Computed values

| Compound | Symmetry | System | Method | Remark | Result | measured |
|---|---|---|---|---|---|---|
| cubic BaZrO3 | Pm-3m | +3% biaxial strain in the (001) plane | RPBE | - | atomic volume 16 Å³/atom | unstrained BaZrO3 (Pm-3m): volume 14.73 Å³/atom (diffraction) |
| rhombohedral LaFeO3 | R-3c | no spin | LDA | - | average DOS within approximately ±0.2 eV of the Fermi level 1.171 states/eV per atom | - |
| hexagonal close-packed Ru | - | -2.4% biaxial strain in the (10-10) plane, other dimensions held | RPBE | - | average DOS within approximately ±0.2 eV of the Fermi level 0.764 states/eV per atom; mean magnitude of the group velocity on the Fermi surface 7.061 10⁵ m/s | - |
| trigonal MnNbSb2 | P-3m1 | - | PBE | - | formation energy per atom -0.1 eV atom⁻¹ | - |
| Ni4SiGe3 | Pm | - | PBEsol | - | atomic volume 13 Å³/atom | - |
| tetragonal Mn2CoNi | P4/mmm | - | PET-OMat-S (machine-learned potential) | - | atomic volume 12 Å³/atom | - |
| orthorhombic AuGaF4 | Cmmm | - | HSE06@PBE | doubtful: the step to a band edge, which was taken from another method's bands, may not hold here | calculated minimum vertical band gap 1.766 eV | - |
| alpha-Si3N4 | P31c | -2.4% uniaxial strain along [0001] | PET-OMat-S+D3(BJ) (machine-learned potential) | - | atomic volume 10 Å³/atom | unstrained Si3N4 (P31c): volume 10.49 Å³/atom (diffraction) |